Simulation summary

Ni3Co3Mn2 (Pmm2)
functional: GGA-PBEsol
mean atomic volume: 10.4 Å^3/atom

SnTa3S6 (P63/mcm)
functional: GGA-PBEsol
mean atomic volume: 20.6 Å^3/atom

SnZnO2 (Pmm2)
functional: SevenNet-l3i5+D3(BJ) (machine-learned potential)
mean atomic volume: 16.6 Å^3/atom

GaZn2Pd5Co2 (C2/m)
functional: GGA-PBE
mean atomic volume: 14.2 Å^3/atom

Nb2AsP (Cc)
functional: PET-MAD-S 1.6 (machine-learned potential)
mean atomic volume: 16.8 Å^3/atom

chalcopyrite GaAgTe2
functional: PW91
mean atomic volume: 31.6 Å^3/atom
experimental value: volume 29.51 Å³/atom (diffraction)

Al2GaYO6 (Pm)
functional: SevenNet-0 (machine-learned potential)
mean atomic volume: 11.7 Å^3/atom

Cd3AgPt3Co (P4mm)
functional: WC
mean atomic volume: 16.2 Å^3/atom

HfGe2Si3N8 (Cm), +2.4% uniaxial strain along [001]
functional: GGA-PBEsol
mean atomic volume: 9.9 Å^3/atom

Cu2Sb-type Mn2Sb
functional: GGA-PBE
remark: not the ground state
mean atomic volume: 16.5 Å^3/atom
experimental value: volume 18.17 Å³/atom (diffraction)

SnBiSbTe4 (I-4m2)
functional: MACE-MPA-0 (machine-learned potential)
mean atomic volume: 35.1 Å^3/atom

antiperovskite Mn3ZnC (Pm-3m)
functional: MACE-MPA-0 (machine-learned potential)
mean atomic volume: 11.6 Å^3/atom

L10 CuNi (P4/mmm), +4.5% isotropic strain within the (100) plane
functional: r2SCAN meta-GGA
mean atomic volume: 11.5 Å^3/atom

KRbS3 (Cmc21), +1.5% uniaxial deformation along [001]
functional: PET-OMat-S (machine-learned potential)
mean atomic volume: 30.4 Å^3/atom

NaSbSe2 (R-3m)
functional: GGA-PBEsol
mean atomic volume: 25.3 Å^3/atom

Th2N2Se (I4/mmm)
functional: GGA-PBEsol
mean atomic volume: 19.8 Å^3/atom

NbSiC2 (P3m1)
functional: GGA-PBEsol
mean atomic volume: 12.2 Å^3/atom

Se (P3221), at 4 GPa
functional: GGA-PBEsol
mean atomic volume: 21.6 Å^3/atom
experimental value: Se (P21/c) at ambient pressure: volume 30.13 Å³/atom (diffraction)

In2Cu2Se3S (C2), +1.6% uniaxial deformation along [010]
functional: GGA-PBE
mean atomic volume: 24.5 Å^3/atom

Al4Ag (P-6m2), -1% isotropic strain within the (11-20) plane
functional: EAM (force field)
remark: doubtful: it relaxed to a cell whose proportions differ from the given one's by over 8%
mean atomic volume: 16.8 Å^3/atom

double perovskite AgKCs2F6
functional: PBE+D4
mean atomic volume: 20.4 Å^3/atom
experimental value: volume 19.31 Å³/atom (diffraction)

Sn2Cs2Br3I3 (Pmmm)
functional: DFT-LDA
mean atomic volume: 41.1 Å^3/atom

rock-salt NaF (Fm-3m)
functional: r2SCAN meta-GGA
mean atomic volume: 12.0 Å^3/atom
experimental value: volume 12.49 Å³/atom (341 K, diffraction)

CoS2 (Pa-3), at 4.5 GPa
functional: MACE-MPA-0 (machine-learned potential)
mean atomic volume: 13.2 Å^3/atom
experimental value: CoS2 (Pa-3) at ambient pressure: volume 14.16 Å³/atom (295 K, diffraction)

ScInAl2N4 (I-4), -2.4% uniaxial strain along [001]
functional: GGA-PBEsol
mean atomic volume: 12.4 Å^3/atom

Au6Cs4S5 (P31m), +4.5% isotropic strain within the (0001) plane
functional: PET-MAD-S 1.6+D3(BJ) (machine-learned potential)
mean atomic volume: 32.5 Å^3/atom
experimental value: unstrained Au6Cs4S5 (P31m): volume 32.04 Å³/atom (diffraction)

ordered W0.5Mo0.5S2 (P-6m2), -2% uniaxial deformation along [11-20]
functional: PET-OMAD-S+D3(BJ) (machine-learned potential)
mean atomic volume: 16.2 Å^3/atom

zinc-blende CdTe, +1% uniaxial deformation along [111]
functional: r2SCAN+SOC
mean atomic volume: 35.4 Å^3/atom
experimental value: unstrained CdTe (F-43m): volume 34.01 Å³/atom (diffraction)

CsCl-type PbSe
functional: GFN1-xTB (tight binding)
mean atomic volume: 22.7 Å^3/atom
experimental value: PbSe (Fm-3m): volume 28.45 Å³/atom (120 K, diffraction)

ScInN2 (R-3m), at 8 GPa
functional: GGA-PBEsol
mean atomic volume: 11.4 Å^3/atom

ilmenite-type SnMnO3, -0.75% uniaxial deformation along [1-100]
functional: PET-OMat-S (machine-learned potential)
mean atomic volume: 12.6 Å^3/atom
experimental value: unstrained SnMnO3 (R-3): volume 12.02 Å³/atom (diffraction)

V2FeSi (Fm-3m)
functional: PET-OMat-S (machine-learned potential)
remark: not the ground state
mean atomic volume: 12.5 Å^3/atom